Computed values

- FeWO4Cl (Pmmn), spins parallel: rev-vdW-DF2 a-axis length 6.719 Å, cell length b 6.719 Å, c 5.349 Å, theoretical density 4.664 g/cm^3, mean NN distance 1.877 Å
- XeF4 (I4/m, tetragonal), at a pressure of 2 GPa: PET-OMAD-S+D3(BJ) (machine-learned potential) (remark: without LO-TO splitting) highest phonon wavenumber at q = 0 (without LO–TO splitting) 524 1/cm
- TiGeSi2O8 (Pm): DFT (r2SCAN) calculated lowest direct band-gap energy E_dir 1.790 eV
- Nb2FeLaO7Br (P4/mmm, tetragonal): DFT (r2SCAN) net magnetic moment μ 0.34 μB per atom
- Ni2Ru3 (R-3m, rhombohedral), in the unit cell of Co3Ni2: SCAN+rVV10 net magnetic moment μ 0.21 μB per atom
- Cs2N3I (P4/mbm, tetragonal), in the unit cell of Cs2N3Br: DFT (r2SCAN) polycrystalline shear modulus in the Voigt-Reuss-Hill approximation 10.72 GPa, E_Hill 27.99 GPa, elastic stiffness constant C11 38.95 GPa, elastic stiffness constant C12 16.40 GPa, elastic stiffness constant C13 18.21 GPa
- MoTa2As6 (C222, orthorhombic): PET-OMAD-S (machine-learned potential) (remark: doubtful: it relaxed to a cell whose proportions differ from the given one's by over 8%; without LO-TO splitting) highest phonon wavenumber at q = 0 (without LO–TO splitting) 225 1/cm
- Sn7In2 (P-31m, trigonal): DFT (r2SCAN) formation enthalpy 0.18 eV per atom
- La2O2Cl5 (Cmmm, orthorhombic): LDA+U density of states within about 0.2 eV of the Fermi energy 0.245 states/eV per atom
- A15 PtMo3: AM05 calculated band gap E_g 0.00 eV; vs measured: band gap 0 eV (A15, a metal, no gap)
- Nb: LDA+SOC atomic volume 17.2 Å^3/atom; vs measured: volume 18.07 Å³/atom (diffraction)
- NiAs-type VS (P63/mmc, hexagonal), at a pressure of 10 GPa: DFT-LDA density of states within about 0.2 eV of the Fermi energy 0.693 states/eV per atom, Fermi-surface average of v_F 3.856 10⁵ m/s
- FeKSe2 (C2/c, monoclinic), biaxial ε_∥ = +1.5%, (001) plane: DFT (r2SCAN) calculated band gap E_g 1.07 eV
- ReHf2S3Se3 (Cm, monoclinic), biaxial ε_∥ = +1%, (001) plane: vdW-DF-C09 density of states within about 0.2 eV of the Fermi energy 0.236 states/eV per atom
- Cr5Ti3 (Im-3m, cubic): DFT (PBEsol) (remark: doubtful) net magnetic moment μ 0.28 μB per atom
- Ga2NiRu2 (I4mm, tetragonal): MACE-MPA-0 (machine-learned potential) bulk modulus B_0 194 GPa
- MgSc5Mn3Ni3 (Imm2): DFT (PBEsol) net magnetic moment μ 0.59 μB per atom
- TiHfSr3O7 (I4mm, tetragonal): revTPSS calculated lowest direct band-gap energy E_dir 2.230 eV
- Sn5AuSc (P4/mmm, tetragonal), in the unit cell of ScAuIn5: N12 (remark: doubtful) density of states within about 0.2 eV of the Fermi energy 0.700 states/eV per atom
- Mn2CoInN (P4/mmm), +2% biaxial strain in the (001) plane, other dimensions held: DFT (r2SCAN) density of states within about 0.2 eV of the Fermi energy 0.586 states/eV per atom, spin polarisation near the Fermi level -65.31 %, highest spin moment of any atom 3.094 μB
- C2H6N4O2 (P21/c, monoclinic): rVV10 atomic volume 8.3 Å^3/atom; vs measured: volume 8.57 Å³/atom (296 K, diffraction)
- Fe3Pt2Co3 (R-3m, rhombohedral): EAM (force field) atomic volume 11.6 Å^3/atom
- TcTlCsFCl5 (P42mc, tetragonal): DFT (r2SCAN) atomic volume 27.3 Å^3/atom
- Cd3SbI3 (Pm): BLYP bulk modulus B_0 12 GPa